| formula | space group | functional | remark | result | measured |
|---|---|---|---|---|---|
| orthorhombic Mn2Nd2O7 | Cmc21 | r²SCAN+U | 4f moments left out | maximum on-site magnetic moment 2.54 Bohr magnetons; saturation magnetization 0.00 T; energy of the lowest non-ferromagnetic order relative to the ferromagnetic state -5 meV per magnetic atom | - |
| orthorhombic beryllium chromite (BeCr2O4) | Pnma | r²SCAN+U | - | maximum on-site magnetic moment 2.46 Bohr magnetons; saturation magnetization 0.00 T; energy of the lowest non-ferromagnetic order relative to the ferromagnetic state -13 meV per magnetic atom | ordered moment 2.75 μB (for Cr, 4.2 K, Cr II site) |
| orthorhombic Cu2AsO4 | Pnma | r²SCAN+U | the magnetic order is undecided | maximum on-site magnetic moment 0.69 Bohr magnetons; saturation magnetization 0.00 T; energy of the lowest non-ferromagnetic order relative to the ferromagnetic state -0.3 meV per magnetic atom | - |
| tetragonal MgK2Sb | P4/nmm | r2SCAN | the magnetic order is undecided | maximum on-site magnetic moment 0.03 Bohr magnetons; saturation magnetization 0.02 T; absolute spin polarisation at the Fermi level 39 % | - |
| monoclinic ZrCu3O4 | C2/m | r²SCAN+U | - | maximum on-site magnetic moment 0.66 Bohr magnetons; saturation magnetization 0.00 T; energy of the lowest non-ferromagnetic order relative to the ferromagnetic state -7 meV per magnetic atom | - |
| Cs8Po | I4/m | r2SCAN | - | maximum on-site magnetic moment 0.03 Bohr magnetons; saturation magnetization 0.01 T | - |
| monoclinic vanadium tetraphosphide (VP4) | C2/c | r2SCAN | - | maximum on-site magnetic moment 1.62 Bohr magnetons; saturation magnetization 0.00 T; energy of the lowest non-ferromagnetic order relative to the ferromagnetic state -145 meV per magnetic atom | - |
| orthorhombic Co4MnVGe2 | Amm2 | r2SCAN | - | maximum on-site magnetic moment 3.36 Bohr magnetons; saturation magnetization 0.99 T; energy of the lowest non-ferromagnetic order relative to the ferromagnetic state 98 meV per magnetic atom | - |
| tetragonal strontium pernitride (SrN2) | I4/mmm | r²SCAN+rVV10 | - | maximum on-site magnetic moment 0.26 Bohr magnetons; saturation magnetization 0.00 T; absolute spin polarisation at the Fermi level 0.00 %; energy of the lowest non-ferromagnetic order relative to the ferromagnetic state -59.6 meV per magnetic atom | - |
| hexagonal V2NiN3 | P63/mcm | r2SCAN | - | maximum on-site magnetic moment 1.37 Bohr magnetons; saturation magnetization 0.00 T; absolute spin polarisation at the Fermi level 0.00 %; energy of the lowest non-ferromagnetic order relative to the ferromagnetic state -19 meV per magnetic atom | - |
| rhombohedral PtNiO3 | R-3 | r²SCAN+U | - | maximum on-site magnetic moment 1.66 Bohr magnetons; saturation magnetization 0.00 T; energy of the lowest non-ferromagnetic order relative to the ferromagnetic state -4 meV per magnetic atom | - |
| trigonal Ga2Fe6CuGe2Te6 | P-3m1 | r2SCAN | the magnetic order is undecided | maximum on-site magnetic moment 2.86 Bohr magnetons; saturation magnetization 0.46 T; absolute spin polarisation at the Fermi level 23 %; energy of the lowest non-ferromagnetic order relative to the ferromagnetic state 0.0 meV per magnetic atom | - |
| tetragonal Ga3Y5 | I4/mcm | r2SCAN | the magnetic order is undecided | maximum on-site magnetic moment 0.08 Bohr magnetons; saturation magnetization 0.05 T; energy of the lowest non-ferromagnetic order relative to the ferromagnetic state 3 meV per magnetic atom | - |
| tetragonal iron distannide (FeSn2) | I4/mcm | r2SCAN | - | maximum on-site magnetic moment 2.50 Bohr magnetons; saturation magnetization 0.00 T; absolute spin polarisation at the Fermi level 0.00 %; energy of the lowest non-ferromagnetic order relative to the ferromagnetic state -63 meV per magnetic atom | ordered moment 1.7 μB (for Fe, 5 K, magnetic structure in MAGNDATA) |
| orthorhombic trititanium pentaoxide (Ti3O5) | Cmc21 | r²SCAN+U | - | maximum on-site magnetic moment 0.66 Bohr magnetons; saturation magnetization 0.00 T; energy of the lowest non-ferromagnetic order relative to the ferromagnetic state -6 meV per magnetic atom | - |
| MgMnNi4Ge2 | Fd-3m | r2SCAN | - | maximum on-site magnetic moment 3.62 Bohr magnetons; saturation magnetization 0.53 T; absolute spin polarisation at the Fermi level 34 %; energy of the lowest non-ferromagnetic order relative to the ferromagnetic state 25 meV per magnetic atom | - |
| orthorhombic Cr7Cs6Te10 | Amm2 | r2SCAN | - | maximum on-site magnetic moment 3.68 Bohr magnetons; saturation magnetization 0.05 T; energy of the lowest non-ferromagnetic order relative to the ferromagnetic state -36 meV per magnetic atom | - |
| orthorhombic VSbO3 | Pnma | r²SCAN+U | - | maximum on-site magnetic moment 1.59 Bohr magnetons; saturation magnetization 0.40 T; energy of the lowest non-ferromagnetic order relative to the ferromagnetic state 1 meV per magnetic atom | - |
| tetragonal TaTi3O8 | P-4m2 | r2SCAN | the magnetic order is undecided | maximum on-site magnetic moment 0.20 Bohr magnetons; saturation magnetization 0.03 T; absolute spin polarisation at the Fermi level 38 %; energy of the lowest non-ferromagnetic order relative to the ferromagnetic state 0.0 meV per magnetic atom | - |
| Fe4WO9 | P-1 | r²SCAN+U | - | maximum on-site magnetic moment 3.95 Bohr magnetons; saturation magnetization 0.00 T; energy of the lowest non-ferromagnetic order relative to the ferromagnetic state -175 meV per magnetic atom | - |
| TcF4 | I4/mmm | optB86b-vdW | - | maximum on-site magnetic moment 1.48 Bohr magnetons; saturation magnetization 0.00 T; energy of the lowest non-ferromagnetic order relative to the ferromagnetic state -130 meV per magnetic atom | - |
| rhombohedral Ni4O5 | R-3m | r²SCAN+U | - | maximum on-site magnetic moment 1.66 Bohr magnetons; saturation magnetization 0.00 T; energy of the lowest non-ferromagnetic order relative to the ferromagnetic state -85 meV per magnetic atom | - |
| cubic VMgO2 | Fd-3m | r²SCAN+U | - | maximum on-site magnetic moment 2.19 Bohr magnetons; saturation magnetization 0.00 T; energy of the lowest non-ferromagnetic order relative to the ferromagnetic state -241 meV per magnetic atom | - |
| monoclinic VTiO4 | Pc | r²SCAN+U | - | maximum on-site magnetic moment 0.75 Bohr magnetons; saturation magnetization 0.19 T; energy of the lowest non-ferromagnetic order relative to the ferromagnetic state 1 meV per magnetic atom | - |
| Fe2Ga3N5 | Imm2 | r2SCAN | - | maximum on-site magnetic moment 3.30 Bohr magnetons; saturation magnetization 0.00 T; energy of the lowest non-ferromagnetic order relative to the ferromagnetic state -551 meV per magnetic atom | - |
| orthorhombic caesium manganate (Cs2MnO4) | Pnma | r²SCAN+U | the magnetic order is undecided | maximum on-site magnetic moment 0.82 Bohr magnetons; saturation magnetization 0.08 T; energy of the lowest non-ferromagnetic order relative to the ferromagnetic state 0.0 meV per magnetic atom | - |
| CsHo2Te3 | P-6m2 | r2SCAN | 4f moments left out; the magnetic order is undecided | maximum on-site magnetic moment 0.06 Bohr magnetons; saturation magnetization 0.01 T; absolute spin polarisation at the Fermi level 19 %; energy of the lowest non-ferromagnetic order relative to the ferromagnetic state 0.0 meV per magnetic atom | - |
| tetragonal Mo3FeCa2O12 | I41/a | r²SCAN+U | - | maximum on-site magnetic moment 3.59 Bohr magnetons; saturation magnetization 0.00 T; energy of the lowest non-ferromagnetic order relative to the ferromagnetic state -2 meV per magnetic atom | - |
| Magnéli phase tetravanadium heptoxide | - | r²SCAN+U | - | maximum on-site magnetic moment 1.32 Bohr magnetons; saturation magnetization 0.63 T; energy of the lowest non-ferromagnetic order relative to the ferromagnetic state 12 meV per magnetic atom | - |
| orthorhombic FeMnYO5 | Pbam | r²SCAN+U | - | maximum on-site magnetic moment 3.83 Bohr magnetons; saturation magnetization 0.26 T; energy of the lowest non-ferromagnetic order relative to the ferromagnetic state -44 meV per magnetic atom | - |
| Bi3Ni2TaO9 | P3c1 | r²SCAN+U | - | maximum on-site magnetic moment 1.69 Bohr magnetons; saturation magnetization 0.00 T; energy of the lowest non-ferromagnetic order relative to the ferromagnetic state -33 meV per magnetic atom | - |
| trigonal BeCr2Si3 | P3112 | r2SCAN | - | maximum on-site magnetic moment 1.01 Bohr magnetons; saturation magnetization 0.27 T; absolute spin polarisation at the Fermi level 14 %; energy of the lowest non-ferromagnetic order relative to the ferromagnetic state 12 meV per magnetic atom | - |